MnPt$_9$Ta$_2$ (#123) by GGA-PBEsol => c$_{13}$ 206.6 GPa, c$_{33}$ 377.6 GPa, c$_{44}$ 143.4 GPa, largest atomic spin magnetic moment 4.135 μB, isotropic Poisson ratio (VRH) 0.306, polycrystalline longitudinal elastic wave velocity v$_l$ 4.640 km s⁻¹
Ge$_2$U (#65) by GGA-PBEsol => V/N 19.2 Å^3/atom
CuInO$_6$Sn$_2$ (#146) by MACE-MPA-0 (machine-learned potential) => G$_{VRH}$ 45.86 GPa, Hill-averaged Young's modulus 121.2 GPa, c$_{11}$ 236.7 GPa, c$_{12}$ 122.6 GPa, c$_{13}$ 65.69 GPa, c$_{33}$ 122.0 GPa
Cu$_4$Ge$_3$Sr (#123) by HSE => bulk modulus B 83 GPa
Ru4CoPt3Al8 (I4/mmm) by GGA-PBEsol => enthalpy of formation -0.87 eV atom⁻¹
Ag$_5$Mn (#65) by HSE => magnetic moment per atom 0.78 μ_B/atom
Ag$_3$Cd$_2$O$_6$Sb (#12) by r²SCAN => mean bond length between the Sb site and its 6 nearest neighbours 2.002 angstrom
Cd4HgO5 (C2/m), +3.6% biaxial strain in the (001) plane by r²SCAN => V/N 13.9 Å^3/atom
Br$_2$GeI (#12) by evGW0@r2SCAN => calculated lowest direct band-gap energy E$_{dir}$ 5.210 eV
InO$_4$ScZn (#160) by MACE-MPA-0+D3(BJ) (machine-learned potential) => G$_{VRH}$ 49.05 GPa, Hill-averaged Young's modulus 131.6 GPa, c$_{11}$ 225.1 GPa, c$_{12}$ 138.8 GPa, c$_{13}$ 83.70 GPa, c$_{33}$ 201.8 GPa
FeNi$_3$Pt$_4$ (#123) by GGA-PBEsol => magnetic moment per atom 0.77 μ_B/atom
C$_3$Hf$_5$SiTa (#156) by HSE (remark: doubtful: it includes the strain energy of another functional's geometry) => enthalpy of formation -0.59 eV atom⁻¹
C14H18Au2Cl4N2 (C2/m), +1.5% biaxial strain in the (001) plane by r2SCAN+D3(BJ) => V/N 11.3 Å^3/atom [observed: unstrained C14H18Au2Cl4N2 (C2/m): volume = 11.88 Å³/atom (298 K, diffraction)]
Gadox (Gd$_2$O$_2$S), ε$_{biax}$ = +2.25% in the (11-20) plane, all other strains zero by HSE03 => largest atomic spin magnetic moment 6.850 μB [observed: unstrained Gd2O2S (P-3m1): ordered moment = 6.78 μB (powder, for Gd, 1.8 K, magnetisation plateau above 12 T)]
CN$_2$Si (#31) by r2SCAN+D3(BJ) => V/N 8.9 Å^3/atom
ordered InAs$_{0.2}$Sb$_{0.8}$ (#82) by SevenNet-0+D3(BJ) (machine-learned potential) => lowest zone-centre optic mode frequency (negative when imaginary) 44.47 1/cm